{"formula": "gray tin (tin)", "case": "uniaxial [001] strain of -0.8%", "xc": "GFN1-xTB (tight binding)", "volume [Å³/atom]": 34.4, "lab value": "unstrained Sn (Fd-3m): volume 34.19 Å³/atom (diffraction)"}
{"formula": "L11 CuPt", "sg": "R-3m, rhombohedral", "xc": "DFT-LDA", "volume [Å³/atom]": 13.0}
{"formula": "magnesium sulphide", "sg": "P6_3mc, hexagonal", "xc": "CHGNet 0.3.0 (machine-learned potential)", "lowest optical phonon at the zone centre (negative if imaginary) [cm⁻¹]": 41.26}
{"formula": "LaAlO3", "sg": "I4/mcm", "xc": "SevenNet-l3i5 (machine-learned potential)", "formation energy [eV/atom]": -3.31, "lab value": "LaAlO3 (perovskite, R-3c): formation enthalpy -1801.6 kJ/mol (298 K)"}
{"formula": "Heusler LuCu2In", "sg": "Fm-3m", "xc": "PET-MAD-S 1.6 (machine-learned potential)", "volume [Å³/atom]": 17.1, "lab value": "volume 17.24 Å³/atom (diffraction)"}
{"formula": "AlScN2", "sg": "P4/mmm, tetragonal", "case": "+1.6% (100) biaxial strain", "xc": "GW (G0W0@PBEsol)", "theoretical smallest direct gap [eV]": 1.710}
{"formula": "Ni3Pt", "sg": "C2/m, monoclinic", "case": "uniaxial [010] strain of -1%", "xc": "SevenNet-0 (machine-learned potential)", "volume [Å³/atom]": 12.2}
{"formula": "Ba2CdGeO5", "sg": "Pmm2", "case": "at 3 GPa", "xc": "r2SCAN meta-GGA", "volume [Å³/atom]": 16.3}
{"formula": "Mo2Se3Te", "sg": "P3m1, trigonal", "xc": "r2SCAN+rVV10", "remark": "doubtful: it includes the strain energy of another functional's geometry", "formation energy [eV/atom]": -0.61}
{"formula": "zirconium germanate", "sg": "P-4m2, tetragonal", "xc": "HSEsol", "theoretical smallest direct gap [eV]": 2.320}
{"formula": "Pb2TeSeO6", "sg": "Pm", "xc": "PBE0@PBE", "theoretical smallest direct gap [eV]": 4.311}
{"formula": "Cr2Ti7Na2O19", "sg": "C2/m, monoclinic", "xc": "PBE+U", "lattice constant a [Å]": 12.34, "lattice constant b [Å]": 3.795, "lattice constant c [Å]": 15.70, "β of the conventional cell [°]": 104.8}
{"formula": "Sn4S5Se3", "sg": "Cm", "xc": "r2SCAN meta-GGA", "remark": "doubtful: it includes the strain energy of another functional's geometry", "formation energy [eV/atom]": -0.46}
{"formula": "barium aluminum tantalate", "sg": "P4/mmm, tetragonal", "case": "+2% (100) biaxial strain", "xc": "HSE06@PBE", "theoretical band gap [eV]": 2.86}
{"formula": "niobia", "sg": "Pmmn, orthorhombic", "xc": "PBE0", "theoretical smallest direct gap [eV]": 5.240, "lab value": "Nb2O5 (orthorhombic T-phase, Pbam): band gap 3.42 eV (powder, UV-vis spectroscopy)"}
{"formula": "AuAgS", "sg": "Cmcm, orthorhombic", "case": "-0.75% (001) biaxial strain", "xc": "PBE0@PBE", "theoretical smallest direct gap [eV]": 1.823}